Calculations on ordered CsAl0.25Ga0.75H2 (Cm) with hybrid DFT (HSE06) yield a volume of 23.2 Å³/atom.

With DFT-PBEsol, we obtain for Pb4TeSO10 (Cm) a volume of 16.6 Å³/atom.

With DFT-PBEsol, we obtain for NiLiNaKO2 (I-4m2) a volume of 14.6 Å³/atom.

With DFT (r2SCAN), we obtain for InGaSbAlAs4 (I-4) a volume of 26.9 Å³/atom.

With PET-OMAD-S (machine-learned potential), we obtain for In3AuTi4 (P4/mmm) a volume of 17.9 Å³/atom.

With DFT-PBEsol, we obtain for Al5RhRu4 (P4/mmm) a volume of 13.2 Å³/atom.

Calculations on Sn2Pd3Sc2 (R3m) with DFT (r2SCAN) yield a volume of 19.2 Å³/atom.

Calculations on Ag3AuGeSb3 (P4/mmm) with DFT-PBEsol yield a volume of 22.0 Å³/atom.

Calculations on SrAuP (P213) with DFT-PBEsol yield a volume of 23.4 Å³/atom.

With DFT-PBEsol, we obtain for TiBa2S3Se (Immm) a volume of 25.5 Å³/atom.

Calculations on Mg3SiGe (Pmc2_1) with DFT-PBEsol yield a volume of 19.3 Å³/atom.

Calculations on TaYO4 (Pmn2_1) with r²SCAN+SOC yield a volume of 12.7 Å³/atom. In the lab, TaYO4 (P2/c) shows a volume of 12.21 Å³/atom (diffraction).

Calculations on ScIn2N3 (P-3m1) with DFT-PBEsol yield a volume of 12.1 Å³/atom.

Calculations on Sn4Ga6PdCuCa6 (P-62m) with DFT-PBEsol yield a volume of 22.1 Å³/atom.

Calculations on MgSrBaAs2 (Cmc2_1) with PET-MAD-S 1.6 (machine-learned potential) yield a volume of 30.6 Å³/atom.

With rev-vdW-DF2, we obtain for Sb2SeTe2 (C2/m) a volume of 31.0 Å³/atom. Experiment gives Sb2SeTe2 (R-3m) a volume of 30.32 Å³/atom (302 K, diffraction).

Calculations on ZnHgAs4 (F222) with SOGGA yield a volume of 22.5 Å³/atom.

Calculations on CaCoPdGe2 (I-4m2) with PET-OMat-S (machine-learned potential) yield a volume of 17.9 Å³/atom.

With EAM (force field), we obtain for PdPtMo (Imm2) a volume of 15.5 Å³/atom.

With DFT (r2SCAN), we obtain for ordered Pt3Si0.5Ge0.5 (I-42m) a volume of 15.0 Å³/atom.

With DFT-PBEsol, we obtain for ordered Mn8Si0.5Ge0.5 (C2/m) a volume of 10.6 Å³/atom.

With SevenNet-l3i5 (machine-learned potential), we obtain for La2PtN2 (Fmmm) a volume of 18.3 Å³/atom.

Calculations on ordered La2YSb0.5P1.5 (Amm2) with DFT-PBEsol yield a volume of 25.9 Å³/atom.

With DFT (r2SCAN), we obtain for ordered Ga2SiSe0.5S0.5 (I-4) a volume of 22.3 Å³/atom.